crystal & symmetry & system & method & remark & result & experiment \\
\hline
BaPtSi3 & I4mm & - & DFT-r2SCAN & - & lattice constant a 4.425 Å; cell length c 10.077 Å & a = 4.409 Å (X-ray powder diffraction) \\
amorphous InGaZnO4 of low density (5.24 g/cm³) & - & Zn atom (neighbours O at 1.86, 1.90 and 2.11 Å; nearest metal Ga at 2.75 Å; 2.11 Å from the defect) at an O vacancy (charge +1; the missing O was bonded to 2 Ga and 1 Zn; nearest metals Ga at 1.8 Å, Ga at 1.8 Å, Zn at 2.1 Å, Zn at 2.9 Å and Zn at 3.6 Å) & LAK on r²SCAN geometries & a learned potential made the glass; the structure isn't a minimum in HSE06; this form is never the stable one in HSE06 & site-projected s spin magnetisation (PAW sphere) 0.003 electrons; p-orbital spin population in the atom's PAW sphere 0.024 electrons; d spin density integrated over the atom's PAW sphere 0.025 electrons & - \\
gaseous CoCp(CO) & - & name: carbonyl(cyclopentadienyl)cobalt & ωB97M-V//ωB97X-D3(BJ) & not checked against measurements; spin-contaminated & adiabatic electron affinity 0.83 eV; VDE of the anion 1.35 eV & - \\
W & Im-3m & free-standing [111] nanowire (d = 1.65 nm), temperature 300 K, axial current flow, 37 atoms in the 1D unit cell & DFT-r2SCAN & not checked against measurements & ballistic conductance G with a rigid -0.2 eV shift of the Fermi level 22.9 G₀; ballistic conductance G with a rigid -0.1 eV shift of the Fermi level 25.8 G₀; ballistic conductance G with a rigid +0.1 eV shift of the Fermi level 30.7 G₀; ballistic conductance G with a rigid +0.2 eV shift of the Fermi level 31.9 G₀ & - \\